Computed values

According to DFT (r2SCAN), a cubic VNi7Si16(111) slab [Fm-3m, No. 225] has a γ_surf of 1.21 J/m2.
At the hybrid DFT (HSE06) level, orthorhombic TiSnO4 [Cmmm, No. 65] shows a calculated min. direct gap of 3.40 eV and a calculated Eg (with SOC) of 3.41 eV.
According to r2SCAN+rVV10, a tetragonal BaNd2ZnO5(112) slab [I4/mcm, No. 140] (remark: 4f levels left out) has a VBM depth below vacuum of 5.11 eV.
According to r2SCAN+rVV10, monoclinic CdZn2O3 [Cc, No. 9] has a compression modulus of 137 GPa.
According to r2SCAN+rVV10, Ag3SiS4 [I-42m] has a total magnetic moment per atom of 0.00 Bohr magnetons per atom.
When Ba2ScTaO6 (Fm-3m) is measured, the band gap is 4.66 eV (powder, diffuse reflectance). At the G₀W₀@r2SCAN level, double perovskite Ba2ScTaO6 (atoms: as cut) shows a calculated G₀W₀ quasiparticle band gap of 5.21 eV.
In the lab, CdP4 (P21/c) shows a band gap of 0.91 eV. At the r2SCAN+rVV10 level, monoclinic cadmium tetraphosphide (CdP4) [P2_1/c, No. 14] shows a calculated Eg of 0.51 eV.
According to DFT (r2SCAN), a rhombohedral Ba2Zr7O16(12-35) slab [R-3, No. 148] has a γ_surf of 1.06 J/m2.
According to r2SCAN+U, LiMnTiO4 [C2/c] has a modulus of rigidity of 67 GPa and an E-modulus of 170 GPa.
According to derived from a search for surface states (r2SCAN), orthorhombic CaHf4N6 [Cmcm, No. 63] has a bulk bandgap retention at the surface with a semilocal functional of 61 %.
At the r2SCANh level, rhombohedral InGeTe [R-3m, No. 166] shows a calculated min. direct gap of 0.12 eV, a crystallographic density Dx of 5.44 g/cm³ and an energy relative to competing phases of 41 meV per atom.
According to DFT (r2SCAN), tetragonal GeSiS4 [I-4, No. 82] has a calculated Eg of 2.79 eV.
At the DFT (r2SCAN) level, Vac_Co (q = 0) in tetragonal VCoPt2 [P4/mmm, No. 123] (Co-rich growth conditions) shows an E_form of 1.26 eV.
At the DFT (r2SCAN) level, the (111) surface of Li2AgF4 [C2/c] shows a γ_surf of 0.46 J/m2.
At the DFT (r2SCAN) level, monoclinic ZrTi5N6 [C2/m, No. 12] (remark: 100% if the elements aren't told apart) shows a surface area fraction of the dominant form on the equilibrium crystal shape of 67 %.
According to DFT (r2SCAN), Y4Al2O [I4/mmm] has a crystallographic density Dx of 4.19 g/cm³, an energy relative to competing phases of 81 meV per atom, an E_coh per atom of 4.91 eV per atom and a DOS at the Fermi level of 0.33 per eV per atom.
According to DFT (r2SCAN), orthorhombic LiNiCoS4 [Imma, No. 74] (without spin polarization) has a crystallographic density Dx of 3.77 g/cm³ and an E_coh per atom of 3.91 eV per atom.
According to DFT (r2SCAN), tetragonal Ti2MoB2 [P4/mbm, No. 127] has a formation energy per atom of -0.72 eV per atom.
According to DFT (r2SCAN), a NiAs-type zirconium monotelluride(20-21) slab has a γ_surf of 0.87 J/m2.
According to r2SCAN+rVV10, Sc3CuSi2 [Pnma] has a compression modulus of 95 GPa.
According to the study of adsorption in HSE06 (starting from r2SCAN's structures), the (010) surface of monoclinic LuYO2(O2) [Cm, No. 8] has a HSE06 adsorption energy of OH of 0.47 eV.
At the DFT (r2SCAN) level, V_Hf (q = 0) in monoclinic Hf7TiO16 [P2, No. 3] shows a change in net spin moment caused by a single vacancy of 0.00 Bohr magnetons.
At the DFT (r2SCAN) level, monoclinic Ca2MgMoO6 [P2_1/c, No. 14] shows a compression modulus of 149 GPa.
According to r2SCAN+U, tetragonal Sr16IrV7O32 [P4/mmm, No. 123] has a formation energy per atom of -2.93 eV per atom.
At the DFT (r2SCAN) level, a tetragonal CaZnBi2(100) slab [I4/mmm, No. 139] shows a γ_surf of 0.48 J/m2.
At the r2SCAN+rVV10 level, rhombohedral ReAl31Sb8As24 [R3m, No. 160] shows a cell volume per atom of 24.2 Å³ per atom.
According to hybrid DFT (HSE06), tetragonal Tl2ZnSnSe4 [I-42m, No. 121] has a calculated min. direct gap of 1.12 eV, a calculated Eg (with SOC) of 0.92 eV, a crystallographic density Dx of 6.72 g/cm³ and an energy relative to competing phases of 10 meV per atom.
According to r2SCAN+rVV10, the (331) surface of cubic Laves phase LaAl2 [Fd-3m] has a work function φ of 3.16 eV.
According to DFT (r2SCAN), triclinic Y11CrF36 [P1, No. 1] (remark: the magnetic order is undecided) has a largest site-resolved magnetic moment of 2.39 Bohr magnetons, a net magnetization of 0.06 T and an energy gain of the FM state over the most stable alternative spin configuration of 0.0 meV per magnetic atom.
According to hybrid DFT (HSE06), orthorhombic lanthanum indate has a formation energy per atom of -2.60 eV per atom.
At the r2SCAN+U level, a neutral Mn vacancy in SrMn(SeO3)2 [P21/c] (Mn-rich) shows an E_form of 4.52 eV.
According to the study of a defect (r2SCAN+rVV10, against HSE06's band edges), Mo-site vanadium in 3R-molybdenum diselenide [R3m, No. 160] has a ΔEf of the defect at midgap under optimal growth conditions for its formation of -0.12 eV and a defect formation energy at mid-gap on the lowest-energy site under the most favorable growth conditions of -0.12 eV.